DFT results

With B3LYP, we obtain for alpha-V2O5 in #59 a calculated direct gap E_g,dir of 3.839 eV. Experiment gives it a smallest direct gap of 2.3 eV (powder, diffuse reflectance).
Calculations on WTiO4 in Cmmm (+2% biaxial strain in the (010) plane, other dimensions held) with PET-OMat-S (machine-learned potential) (remark: doubtful: it relaxed to a cell whose proportions differ from the given one's by over 8%) yield a strain energy of 14.77 meV/atom and an average of the two in-plane principal stresses (tension taken as positive) of 9.798 GPa.
With PBE, we obtain for hexagonal Al1 C1 Hf1 Nb1 in #187 a cell volume per atom of 16 Å³ per atom.
Calculations on tetragonal Al1 As1 S2 Se2 in #81 (+1% uniaxial deformation along [110]) with PBE+D3(BJ) (remark: doubtful: the differences between the cells may be largely numerical noise or rounding) yield a hole eff. mass (directional harmonic avg.) of 0.650 m₀.
Calculations on cubic Co4 Ta1 W1 in #216 (ferromagnetically ordered) with PBEsol yield an electronic DOS in a window of about ±0.2 eV centered on the Fermi energy of 1.636 states/eV per atom, a spin polarization near the Fermi level of -16.76 % and a largest local spin magnetic moment μ_spin of 0.317 μB.
Calculations on LiCo4Ge6 in I-42m with PBE yield a largest local spin magnetic moment μ_spin of 0.000 μB.
With AM05, we obtain for tetragonal CsO2 (under biaxial strain of +2% in the (001) plane) an electronic DOS in a window of about ±0.2 eV centered on the Fermi energy of 2.326 states/eV per atom, an avg. Fermi velocity v_F of 0.905 10⁵ m/s, a strain energy of 1.539 meV/atom and an average of the two in-plane principal stresses (tension taken as positive) of 0.761 GPa.
Calculations on trigonal ordered Cd0.5Zn0.5S0.5Se0.5 in #156 (ε_biax = +2% in the (0001) plane, all other strains zero) with LDA yield a calculated direct gap E_g,dir of 0.708 eV. Experimentally, Cd0.5Zn0.5S0.5Se0.5 (wurtzite, P63mc) has a band gap of 2.43 eV (film, 300 K, optical transmission).
Calculations on trigonal Co2 Fe3 Mn1 in #164 (under biaxial strain of -1% in the (10-10) plane) with AM05 yield a calculated band gap of 0.0 eV.
Calculations on trigonal Al3 As6 Ga2 In1 in #157 with PBE+D3 yield a cell volume per atom of 24 Å³ per atom.
Calculations on monoclinic Fe1 Mn3 Ni3 O8 in #12 with PBE+U yield a formation energy per atom of -1.6 eV per atom.
Calculations on α-HgS (under biaxial strain of -0.75% in the (10-10) plane) with GW (G₀W₀@PBE) yield a calculated band gap of 1.9 eV. As measured, unstrained HgS (P3121) has a band gap of 2.0 eV (red form).